K3RbHgP2 (space group R3m) | PET-MAD-S 1.6 (machine-learned potential) | lowest optical phonon at the zone centre (negative if imaginary) 41.76 cm⁻¹
Pb2Hg3SSe4 (space group R3m) | LDA | formation energy -0.34 eV/atom
Cd$_2$Zn$_2$SeTe$_3$ (space group No. 42), Fmm2 order | PET-OMat-S+D3(BJ) (machine-learned potential) | volume 29.8 Å³/atom
SrO (space group P63/mmc), -1% biaxial strain in the (11-20) plane | DD-r2SCANH | calculated smallest direct gap 5.642 eV | median energy of the optical transitions 11.39 eV; vs expt.: unstrained SrO (phase not stated): smallest direct gap 5.79 eV (2 K, at X)
Ni$_4$Au$_3$ (space group No. 139) | GGA-PBEsol | net magnetic moment 0.29 μB/atom
Mo4CuGeC2 (space group P-6m2) | r2SCAN+SOC | density of states within about 0.2 eV of the Fermi level 0.558 states/eV per atom
HfOI$_2$ (space group No. 160), at 1.5 GPa | rev-vdW-DF2 | volume 22.9 Å³/atom
Tl$_2$GeSe$_3$ (space group No. 2), -1.5% biaxial strain in the (001) plane | PET-MAD-S 1.6 (machine-learned potential) | energy relative to the unstrained cell 1.477 meV/atom | mean in-plane stress, positive in tension -0.502 GPa
Co$_2$FeSi (space group No. 225) | PBEsol+SOC | net magnetic moment 1.30 μB/atom; vs expt.: saturation moment per atom 1.5 μB (L2_1, 5 K, bulk, prepared at 1000 C)
SrCaNi$_8$Sn$_4$ (space group No. 97), +0.8% biaxial strain in the (110) plane | GGA-PBEsol | density of states within about 0.4 eV of the Fermi level 0.717 states/eV per atom | energy relative to the unstrained cell 0.780 meV/atom | mean in-plane stress, positive in tension 1.026 GPa
Cs2AgBiBr6 (space group Fm-3m), +3% biaxial strain in the (111) plane | GGA-PBEsol (remark: without LO-TO splitting) | highest zone-center phonon frequency 167 cm-1; vs expt.: unstrained Cs2AgBiBr6 (Fm-3m): highest zone-centre phonon 175 cm⁻¹ (single crystal, Raman spectroscopy at 532 nm)
Ba$_3$OS$_2$ (space group No. 164), P3m1 order with 17% unlike pairs | LDA (remark: doubtful: it includes the strain energy of another functional's geometry) | energy relative to the P-3m1 order with 33% unlike pairs -0.747 meV/atom
DyCsSe$_2$ (space group No. 166) | MACE-MPA-0 (machine-learned potential) | bulk modulus 34 GPa
Ru6CoAu (space group Pm-3) | GGA-PBEsol (remark: doubtful: two programs disagree under PBEsol) | extinction coefficient at 589 nm 4.717
Sn$_3$Pb$_5$O$_8$ (space group No. 8) | GW (G₀W₀@r2SCAN) | calculated band gap 2.44 eV
Hf3Mn2Pd (space group P4/mmm) | GGA-PBEsol | formation energy -0.39 eV/atom
ZrGaMg2 (space group I4/mmm), on the lattice of ZrGaAl2 | MS1 | density of states within about 0.2 eV of the Fermi level 0.862 states/eV per atom | mean Fermi velocity 3.791 10⁵ m/s
Mn$_3$Pt$_2$Fe$_3$ (space group No. 166), at 4.5 GPa | HSE06 (remark: not the ground state; doubtful: the run may have ended in a false, metastable or unconverged electronic or spin state) | net magnetic moment 2.20 μB/atom
Sr$_2$SnF$_8$ (space group No. 12) | HSE06 (remark: doubtful: it includes the strain energy of another functional's geometry) | formation energy -3.43 eV/atom
NaRuBi$_2$O$_6$ (space group No. 146) | GGA-PBEsol | formation energy -1.27 eV/atom
SrCd$_2$As$_2$ (space group No. 164), -0.8% uniaxial strain along [0001] | TPSS | volume 26.0 Å³/atom
Co6InSb (space group P4/mmm) | r²SCAN | largest spin moment on one atom 1.781 μB
Sc$_2$In$_2$As$_3$F$_3$ (space group No. 5), on the lattice of Sc2In2P3F3 | LAK | calculated smallest direct gap 0.613 eV
Sc$_5$BiSe$_4$ (space group No. 71), +1% biaxial strain in the (001) plane | SCAN+rVV10 | calculated band gap 0.00 eV
KFeF$_6$ (space group No. 148), on the lattice of KOsF6 | DD-r2SCANH | largest spin moment on one atom 3.276 μB
CuNi$_2$Se$_4$ (space group No. 12) | HSE06 | calculated band gap 0.00 eV
Al$_3$BN$_2$Sb$_2$ (space group No. 6) | sX-LDA | density of states within about 0.2 eV of the Fermi level 0.218 states/eV per atom
C10H3Br2Cl2IN2 (space group P1), at 1 GPa | r2SCAN+D3(BJ) | longest distance from N to its first shell of neighbours 1.334 Å | change in volume -7.570 %
Zr4Se3S (space group C2) | SCAN+rVV10 | volume 19.4 Å³/atom
Sr2FeZnO6 (space group Fm-3m) | r²SCAN | lattice constant a 7.752 Å | density 5.595 g/cm³ | mean distance to the nearest neighbour 2.045 Å | shortest distance from Zn to its first shell of neighbours 2.028 Å | longest distance from Zn to its first shell of neighbours 2.028 Å
alpha-NbO$_2$ (space group No. 88) | HSE06 | lowest optical phonon at the zone centre (negative if imaginary) 75.68 cm⁻¹
In$_3$Al$_3$As$_2$Sb$_4$ (space group No. 156) | r²SCAN | elastic constant C44 23.29 GPa | Poisson's ratio (Hill average) 0.277 | Vickers hardness (empirical estimate) 4.240 GPa | longitudinal speed of sound in a polycrystal 4.317 km/s | transverse speed of sound in a polycrystal 2.397 km/s | elastic Debye temperature 255.6 K